DFT results

Hf₂Pd₄Au₃ (C2/m) by r²SCAN -> 5d-projected electron count per Hf site in the occupied bands 2.9, Hf 5d-band center vs. EF (occupied states) -3.13 eV, 4d-projected electron count per Pd site in the occupied bands 9.3, Pd 4d-band center vs. EF (occupied states) -3.09 eV, 5d-projected electron count per Au site in the occupied bands 9.6, Au 5d-band center vs. EF (occupied states) -5.01 eV
TiV3 (Fm-3m) by r²SCAN -> Ti-3d N(EF) per eV per Ti atom 1.12, V-3d N(EF) per eV per V atom 1.02
PbC₁₂N₄H₁₀Br₂ (P1̄) by r²SCAN+rVV10 -> hole density-of-states effective mass 5.6 m_e, valence-band effective DOS at 300 K 3.4e+20 per cm³, valence-band separation Ev1 − Ev2 0.39 eV
ordered Hf₀.₅Zr₀.₅Rh₃ (P4/mmm) by r²SCAN -> mean imaginary part of the interband dielectric function from 800 to 2500 nm 43
La₂Pd₄Pt₂B (I4/mmm) by r²SCAN -> cell volume per atom 18 A^3/atom
ZrIrGa₄ (Cmcm) by r²SCAN -> interband ε2 at 3 eV 21, interband ε2 at 5 eV 11
Rb2CeNpO6 (Fm-3m) by r²SCAN -> E_f -3.0 eV per atom
K₂Ge₄O₇ (P3̄m1) by r²SCAN -> modulus of rigidity 32.0 GPa, Young modulus 80.9 GPa, Poisson's ratio ν 0.27, D_calc 3.79 g/cm^3, bulk modulus 49.3 GPa, Ranganathan–Ostoja-Starzewski anisotropy index 2.0
Ta₂RhPd (I4/mmm) by r²SCAN -> density of states at the Fermi energy including spin-orbit interaction 0.71 per eV per atom
CsRb2SrCl5 (Immm) by r²SCAN+rVV10 -> electric field gradient Vzz at Cs 3.09 ×10²¹ V/m², EFG asymmetry (Cs) 0.99, magnitude of CQ(Cs) 0.256 MHz, highest Cs NQR frequency 0.049 MHz, electric field gradient Vzz at Rb -3.31 ×10²¹ V/m², EFG asymmetry (Rb) 0.33
MnAu₆Sn (C2/m) by r²SCAN -> K0 124 GPa
CeTmS3 (P21/m) by r²SCAN -> cell volume per atom 23 A^3/atom [experimental value: CeTmS3 (Pnma): volume = 22.97 Å³/atom (193 K, diffraction)]
Sr (strontium) (P6₃/mmc) by r²SCAN -> L* value 84, CIE 1976 a* coordinate 1, b* value 3, C* value in CIELAB color space 3
C₃₀H₁₈O₆ (P1̄) by r²SCAN+rVV10 -> elastic stiffness constant C24 -0.1 GPa, elastic stiffness constant C25 0.5 GPa, elastic stiffness constant C26 -0.4 GPa, elastic stiffness constant C34 3.7 GPa, elastic stiffness constant C35 -0.8 GPa, elastic stiffness constant C36 -1.6 GPa
Ba₂AgAu₃As₄ (P4̄m2) by r²SCAN -> bare Drude plasma energy 3.76 eV, lowest unscreened intraband plasma energy over electric-field directions 2.10 eV, energy of the lowest plasmon mode 12.01 eV, solar absorptivity of the opaque material 51 %, T_lum (film thickness 10 nm) 39 %, width of the energy range where the principal components of Re ε differ in sign 0.00 eV
Ca₃Zn₂In (Cmmm) by r²SCAN -> modulus of rigidity 23.1 GPa, Young modulus 57.4 GPa, Poisson's ratio ν 0.24, D_calc 3.93 g/cm^3, bulk modulus 37.0 GPa, Ranganathan–Ostoja-Starzewski anisotropy index 2.0